Computed values

1. hexagonal Hf2AlB (hafnium aluminum boride) [No. 194]: r²SCAN magnetization M 0.00 μB/atom
2. Cu3SbTe4 [I-42m]: r²SCAN minimum swap energy ΔE_swap over pairs of unlike atoms 1.22 eV
3. tetragonal InPS4 [No. 82]: r²SCAN magnetization M 0.00 μB/atom
4. rhombohedral CdZnC2O6 [No. 148]: r²SCAN average volume per atom 10.4 Å^3/atom
5. orthorhombic SbAsSe3 [No. 62]: r²SCAN+D4 calculated electronic band gap 1.24 eV
6. monoclinic Sn2Cd2Sb3As [No. 5], hydrogen interstitial defect (H(i)): r²SCAN+rVV10, against HSE06's band edges ΔE_form(H_i, q = +1) at the VBM 1.22 eV
7. orthorhombic TlO2H [No. 31]: derived from r²SCAN, and from the RPA on the lowest face (on RPBE's orbitals, with r²SCAN's relaxation) Griffith critical stress intensity factor from the random-phase approximation 0.367 MPa √m
8. hexagonal CoCaOS [No. 186]: r²SCAN+U largest local moment 2.32 μB, J_s 0.00 T, magnetic energy difference ΔE = E_other − E_FM (lowest-energy other order) -28 meV per magnetic atom; vs observed: ordered moment 2.72 μB (for Co, 8 K, neutron powder diffraction)
9. monoclinic Na2Ge3P3 [No. 12]: HSE06 calculated electronic band gap 1.72 eV
10. tetragonal CuHgInTe3 (copper mercury indium telluride) [No. 122]: the study of doping limits (r²SCAN, against HSE06's band edges) VBM-referenced Fermi energy at the hole-doping limit 0.03 eV, E_CBM − E_pin for n-type doping 0.02 eV
11. rhombohedral Cs2PdAg2 intermetallic [No. 166]: r²SCAN+rVV10 average volume per atom 41.2 Å^3/atom
12. Zr2CoNi [Amm2]: r²SCAN volumetric mass density 7.60 g/cm^3, energy above the convex hull of competing phases 49 meV per atom, E_coh per atom 5.51 eV/atom, DOS at the Fermi level 0.79 per eV per atom